{"compound": "Ni2Tl7F11", "space_group": "Imm2, No. 44", "method": "r2SCAN+U", "ΔH_f [eV atom⁻¹]": -2.0}
{"compound": "ThSiO4", "space_group": "I4_1/amd, No. 141", "method": "r2SCAN+U+rVV10", "ΔH_f [eV atom⁻¹]": -3.7, "experiment": "formation enthalpy -2144 kJ/mol, or -3.703 eV/atom (powder, 298 K, oxide melt solution calorimetry)"}
{"compound": "Na5Au4O8F", "space_group": "C2/m", "method": "r²SCAN", "ΔH_f [eV atom⁻¹]": -1.1}
{"compound": "Au4V", "space_group": "I4/m, No. 87", "method": "PBE", "ΔH_f [eV atom⁻¹]": 0.0}
{"compound": "Hf3GeO8", "space_group": "P2/c", "method": "HSE06", "ΔH_f [eV atom⁻¹]": -3.1}
{"compound": "PbCaRb2Br6", "space_group": "C2/m, No. 12", "method": "r2SCAN+rVV10", "ΔH_f [eV atom⁻¹]": -1.8}
{"compound": "ScFeRbF6", "space_group": "I-4m2, No. 119", "method": "r²SCAN", "ΔH_f [eV atom⁻¹]": -3.4}
{"compound": "BeTi2", "space_group": "P4/nmm, No. 129", "method": "r2SCAN+rVV10", "ΔH_f [eV atom⁻¹]": 0.3}